How well do first-principles methods describe Nb2GeC MAX phase (P63/mmc)?

### Band gap
| source | value | notes |
|---|---|---|
| rVV10 | 0.00 eV | calculated |
| DFT (PBEsol) | 0.00 eV | calculated |
| PBEsol+DMFT | 0.00 eV | calculated |
| LDA (VWN) | 0.00 eV | calculated |
| HSE03 | 0.00 eV | calculated |
| DFT (LDA) | 0.00 eV | calculated |
| DFT (PBE) | 0.00 eV | calculated |
| WC | 0.00 eV | calculated |
| MS0 | 0.00 eV | calculated |
| r²SCAN+SOC | 0.00 eV | calculated |
| LAK | 0.00 eV | calculated |
| hybrid DFT (HSE06) | 0.00 eV | calculated |
| TPSS | 0.00 eV | calculated |
| DFT (r2SCAN) | 0.00 eV | calculated |
| experiment | 0 eV | a metal, no gap |

### Lattice constant a
| source | value | notes |
|---|---|---|
| DFT (r2SCAN) | 3.262 Å | calculated |
| experiment | 3.232 Å | 293 K, powder XRD |

### Lattice constant c
| source | value | notes |
|---|---|---|
| DFT (r2SCAN) | 12.47 Å | calculated |
| experiment | 12.591 Å | 293 K, powder XRD |